Calculated properties

formula & symmetry & system & theory & remark & result & observed \\
\hline
Hf$_8$C$_3$N$_3$ & P$\bar{1}$, no. 2 & V$_{\mathrm{Hf}}^{0}$ (site 2 of 5), 28-atom cell, chemical potentials of the pure elements & DFT-HSE06 & doubtful: it includes the strain energy of another functional's geometry & formation energy 3.31 eV & - \\
In$_4$AlPAs$_4$ & I$\bar{4}$m2, no. 119 & Zn$_{\mathrm{In}}$ (next to 2 As and 2 P), 1 in every 12 substituted & DFT-r2SCAN & - & substitution energy 0.80 eV & - \\
Ca$_2$Ga$_2$O$_5$ & Ima2, no. 46 & Se$_{\mathrm{O}}$ (6-fold site), 1 in every 20 substituted & DFT-HSE06 & - & lattice constant c 5.452 Å & - \\
Ta$_3$Mn & P4/mmm, no. 123 & - & MACE-MPA-0 (machine-learned potential) & - & formation energy -0.11 eV/atom & - \\
silver indium diselenide & R$\bar{3}$m, no. 166 & Cd$_{\mathrm{Ag}}$, 1 in every 7 substituted & optB88-vdW & doubtful: it includes the strain energy of another functional's geometry & substitution energy -0.97 eV & - \\
rock-salt strontia & Fm$\bar{3}$m, no. 225 & - & DFT-r2SCAN & - & lattice constant a 5.160 Å & a = 5.161 Å (298 K, diffraction) \\
FeNi$_5$Ga$_2$ & I4/mmm, no. 139 & (1 0 0) surface plane, 5.5 Å thin film & DFT-PBEsol & - & work function 4.73 eV & - \\
IrCo$_2$Cu$_2$Al$_5$ & C2/m, no. 12 & Si$_{\mathrm{Al}}$ (next to 3 Al, 3 Co, 3 Cu and 2 Ir), 1 in every 15 substituted & SG4 & - & density of states within about 0.4 eV of the Fermi level 0.447 states/eV per atom & - \\
Hf$_5$RuZn$_4$ & P4/mmm, no. 123 & Ti$_{\mathrm{Hf}}$ (site 1 of 3), 1 in every 20 substituted & MACE-MPA-0 (machine-learned potential) & - & substitution energy 0.07 eV & - \\
Ca$_2$RhPdN & P4/mmm, no. 123 & Pd$_{\mathrm{Ca}}^{0}$, 40-atom cell, chemical potentials of the pure elements & optPBE-vdW & doubtful: it includes the strain energy of another functional's geometry & formation energy 2.42 eV & - \\
Hf$_2$Sn$_2$S$_5$Se$_3$ & Pm, no. 6 & Sb$_{\mathrm{S}}$ (site 2 of 5), 1 in every 10 substituted & r2SCAN+rVV10 & doubtful: it includes the strain energy of another functional's geometry & substitution energy 3.38 eV & - \\
MgPd$_2$Cu & C2/m, no. 12 & Zn$_{\mathrm{Cu}}$, 1 in every 8 substituted & DFT-r2SCAN & - & substitution energy -0.80 eV & - \\
strontium aluminum niobate & Fm$\bar{3}$m, no. 225 & Ir$_{\mathrm{Nb}}$, 1 in every 4 substituted & AM05 & doubtful: it includes the strain energy of another functional's geometry & substitution energy 8.28 eV & - \\
IrCo$_{11}$ & P$\bar{6}$m2, no. 187 & - & TM & doubtful: it includes the strain energy of another functional's geometry & formation energy 0.05 eV/atom & - \\
Ca$_2$ScAg$_3$ & P4/mmm, no. 123 & - & HISS & - & density of states within about 0.4 eV of the Fermi level 0.562 states/eV per atom & - \\
TiRu$_3$O$_8$ & P2/m, no. 10 & - & DFT-r2SCAN & - & lattice constant a 4.533 Å; lattice constant b 3.068 Å; lattice constant c 9.014 Å & - \\
Ti2Si3 & P63/mmc & W substituting for Ti, 1 in 16 & AM05 & - & density of states within about 0.4 eV of the Fermi level 0.583 states/eV per atom & - \\
W$_3$Au & Fm$\bar{3}$m, no. 225 & - & DFT-r2SCAN & - & formation energy 0.60 eV/atom & - \\
Mg$_5$Au$_6$Ga & Immm, no. 71 & (0 0 1) surface plane, 13.9 Å thin film & DFT-PBEsol & - & surface energy 0.98 J/m2 & - \\
Hf$_3$V$_2$Ge$_3$ & P6$_3$/mcm, no. 193 & Mo$_{\mathrm{Hf}}$, 1 in every 12 substituted & DFT-HSE06 & - & density of states within about 0.4 eV of the Fermi level 0.405 states/eV per atom & - \\
Fe$_4$Pd$_4$Ni & I4/mmm, no. 139 & (0 0 1) surface plane, 7.2 Å thin film & DFT-r2SCAN & - & mean distance to the nearest neighbour 2.516 Å; distance between the film's outermost nuclei 5.459 Å; shortest distance between two atoms 2.446 Å & - \\
Li2MnTeO6 & C2 & neutral Li interstitial, 30-atom cell & DFT-r2SCAN & - & net spin moment of the cell 8 μB; largest spin moment on one atom 2.465 μB & - \\
CaIrFeGe2 & I-4m2 & - & SOGGA & - & calculated band gap 0.00 eV & - \\
TiMo$_2$Ga$_2$ & P4/mbm, no. 127 & - & r2SCAN-L & doubtful: it includes the strain energy of another functional's geometry & formation energy -0.23 eV/atom & - \\